{"compound": "In3GaPSb3", "space_group": "Pmm2", "method": "MACE-MPA-0 (machine-learned potential)", "V/N [Å^3/atom]": 31.9}
{"compound": "Ba1 Cr1 Sb2", "space_group": "I4/mmm", "system": "+1.2% axial strain in the [100] direction", "method": "PBE", "net magnetization [μB per atom]": 0.00}
{"compound": "Ba3 Hf1 O9 Sn2", "space_group": "P4/mmm", "method": "MACE-MPA-0 (machine-learned potential)", "VRH shear modulus G [GPa]": 86.95, "modulus of elasticity (Hill average) [GPa]": 216.4, "isotropic Poisson ratio (VRH)": 0.244, "v_L (polycrystal) [km/s]": 5.930, "v_t (polycrystal) [km/s]": 3.449, "Debye temperature Θ_D from the average sound velocity [K]": 464.9}
{"compound": "ordered W₀.₅Mo₀.₅O₃", "system": "two-dimensional structure, strained +1.2% along both in-plane axes", "method": "PET-OMAD-S (machine-learned potential)", "strain energy per atom [meV per atom]": 4.617, "avg. in-plane σ_2D (tension > 0) [N/m]": 3.466}
{"compound": "Fe1 O4 Ta1", "space_group": "P2/c", "method": "r²SCAN", "largest local magnetic moment (spin contribution) [μB]": 4.148, "structural energy difference relative to the P21/c form [meV per atom]": -40.49, "lab value": "Fe1 O4 Ta1 (P42/mnm): ordered moment 2.96 μB (for Fe, 77 K)"}
{"compound": "CsCl-type TiAu", "method": "PBEsol", "electronic density of states near the Fermi level (within about 0.2 eV) [states/eV per atom]": 1.368, "average Fermi velocity [10⁵ m/s]": 2.699, "spin polarisation of the electronic states near the Fermi level [%]": 24.35, "largest local magnetic moment (spin contribution) [μB]": 0.470, "lab value": "TiAu (orthorhombic Pmma): ordered moment 0.15 μB (for Ti, neutron diffraction)"}
{"compound": "Sb2 Te3", "space_group": "R3̄m", "system": "biaxial ε_∥ = +1%, (0001) plane", "method": "optB88-vdW", "remark": "without LO-TO splitting", "highest optical phonon frequency at Γ [cm⁻¹]": 153, "lab value": "unstrained Sb2 Te3 (rhombohedral, R-3m): highest zone-centre phonon 165 cm⁻¹ (Raman spectroscopy)"}
{"compound": "Cl1 Mn2 P1", "space_group": "Cm", "system": "biaxial ε_∥ = +2.4%, (001) plane", "method": "HSE06", "net magnetization [μB per atom]": 0.00}
{"compound": "ordered Hf₀.₅Zr₀.₅", "space_group": "P6̄m2", "system": "+3% equibiaxial strain in (0001), other strain components zero", "method": "PBEsol", "mean nearest-neighbor separation [Å]": 3.156, "d_min(Zr–first shell) [Å]": 3.156, "longest center-to-vertex distance in the Zr coordination polyhedron [Å]": 3.263}
{"compound": "rock-salt CsCl", "method": "GW (G0W0 from PBE)", "calculated energy band gap [eV]": 7.54, "lab value": "CsCl (Pm-3m): band gap 8.3 eV"}
{"compound": "α-GeSe", "space_group": "Pnma", "system": "-3% axial strain in the [001] direction", "method": "MS2", "electron effective mass m* [m₀]": 0.23}
{"compound": "Co1 Pt1 W6", "space_group": "P4/mmm", "method": "MACE-MPA-0 (machine-learned potential)", "single-crystal elastic constant C44 [GPa]": 90.14, "isotropic Poisson ratio (VRH)": 0.388, "v_L (polycrystal) [km/s]": 4.319, "v_t (polycrystal) [km/s]": 1.849, "Debye temperature Θ_D from the average sound velocity [K]": 251.5}
{"compound": "ordered Ge₀.₅Si₀.₅C", "space_group": "P6₃mc", "method": "PBE", "E_f [eV/atom]": 0.07}
{"compound": "Mo1 S4 Zr1", "space_group": "P6̄m2", "method": "GFN1-xTB (tight binding)", "remark": "doubtful: it relaxed to a cell whose proportions differ from the given one's by over 8%", "single-crystal elastic constant C33 [GPa]": 75.83, "single-crystal elastic constant C44 [GPa]": 7.26}
{"compound": "Hf1 O9 Pb3 Ti2", "space_group": "Cmmm", "method": "r²SCAN", "V/N [Å^3/atom]": 12.9}
{"compound": "ordered Cd₀.₇₅Zn₀.₂₅Se", "space_group": "Pm", "method": "PET-OMAD-S (machine-learned potential)", "V/N [Å^3/atom]": 26.6}
{"compound": "face-centered cubic Cu", "method": "MEAM (force field)", "V/N [Å^3/atom]": 11.8, "lab value": "volume 11.81 Å³/atom (diffraction)"}
{"compound": "Al1 Ga6 In1 P8", "space_group": "Pm", "method": "GLLB-SC", "m_h* (harmonic average over directions) [m₀]": 0.256}
{"compound": "rhombohedral Al₄C₃", "system": "biaxial ε_∥ = +3%, (0001) plane", "method": "CHGNet 0.3.0 (machine-learned potential)", "minimum optical phonon frequency ω_min at the Γ point (imaginary modes negative) [cm⁻¹]": 87.38}
{"compound": "La1 O6 Pr1 V2", "space_group": "P4/mmm", "method": "CHGNet 0.3.0 (machine-learned potential)", "remark": "without LO-TO splitting", "highest optical phonon frequency at Γ [cm⁻¹]": 533}
{"compound": "Ge2 O5 Sb1 Sc1", "space_group": "P3m1", "method": "PBE", "electronic density of states near the Fermi level (within about 0.2 eV) [states/eV per atom]": 0.230}
{"compound": "As4 Fe4 K1 Na1", "space_group": "Cmmm", "system": "moments aligned ferromagnetically", "method": "PBE", "E_f [eV/atom]": -0.26}
{"compound": "Ga2 Sr1", "space_group": "P6/mmm", "method": "LDA", "V/N [Å^3/atom]": 24.1}
{"compound": "orthorhombic SnSe", "space_group": "Pnma", "method": "LDA", "VRH shear modulus G [GPa]": 25.19, "modulus of elasticity (Hill average) [GPa]": 63.94, "isotropic Poisson ratio (VRH)": 0.269, "lab value": "shear modulus 16 GPa (α), Young's modulus 26.4 GPa (ultrasonic pulse echo), Poisson's ratio 0.22 (α)"}